Calculated properties

SCAN+rVV10 run on (100) IrAsTe surface (space group #14), 12.4 Å thick film (remark: doubtful: it includes the strain energy of another functional's geometry) finished: surface energy = 1.00 J/m2
hybrid DFT (HSE06) run on HfAu2Al (space group P63/mmc), (10-10) surface, 7.6 Å film (remark: doubtful: it includes the strain energy of another functional's geometry) finished: surface energy = 1.76 J/m2
DFT (r2SCAN) run on LaScCu4 (space group #65), Co_Cu center, 1/16 substitution finished: substitution energy = 0.65 eV
PET-OMat-S (machine-learned potential) run on FeCo2Ni2 (space group P-1) finished: volume = 11.0 Å³/atom
DFT (r2SCAN) run on In2Ga2N3As (space group #8) finished: bulk modulus = 111 GPa
BEEF-vdW run on Sr8TeSe3H8 (space group #12) (remark: doubtful: it includes the strain energy of another functional's geometry) finished: energy of mixing from Sr2TeH2 and Sr2SeH2 in the I4/mmm structure = 5.701 meV/atom
r²SCAN+rVV10 run on orthorhombic GeS (space group #62) finished: lattice constant a = 10.59 Å, lattice constant b = 3.605 Å, lattice constant c = 4.414 Å, density = 4.128 g/cm³, mean distance to the nearest neighbour = 2.423 Å, mean spacing of the layers = 5.293 Å [measured: a = 10.44, b = 3.65, c = 4.3 Å (diffraction, on the paper's own axes), density = 4.24 g/cm³ (orthorhombic)]
DFT-PBEsol run on Zr3Ni8Al (space group #8), Nb_Zr center (next to 1 Al, 12 Ni and 3 Zr), 1/9 substitution finished: substitution energy = 0.98 eV
DFT-PBEsol run on SrScCuSeTe2 (space group Cmcm), (110) surface, 11.9 Å film finished: ionization potential = 4.59 eV
SevenNet-0 (machine-learned potential) run on ZrNb3C2N2 (space group #123), Pb_Zr center, 1/4 substitution finished: substitution energy = 6.68 eV
SG4 run on In2Ga6N7Sb (space group Pm) finished: density of states within about 0.4 eV of the Fermi level = 0.105 states/eV per atom
DFT (r2SCAN) run on BaGa (space group #166), neutral O_i center, 28-atom host supercell, Ba-rich regime finished: formation energy = -3.96 eV
DFT (r2SCAN) run on (001) YTaN2O surface (space group #62), 11.0 Å thick film finished: ionization potential = 5.12 eV
hybrid DFT (HSE06) run on Sc2RuSn, (110) film, about 9 Å thick (on the ordered crystal's own axes), with Fe for the outermost Ru (remark: doubtful: the result may owe much to the strain of another method's geometry) finished: work function = 3.91 eV
DFT (r2SCAN) run on Al (space group #139), Ru_Al center, 3.12% Ru doping finished: lattice constant a = 2.813 Å, lattice constant c = 3.964 Å, mean distance from the doped site to its 12 nearest neighbours = 2.748 Å, change in volume per atom = -1.423 %
HSEsol run on (110) Sb2OS2 surface (space group #36), 14.8 Å thick film finished: calculated smallest direct gap = 2.239 eV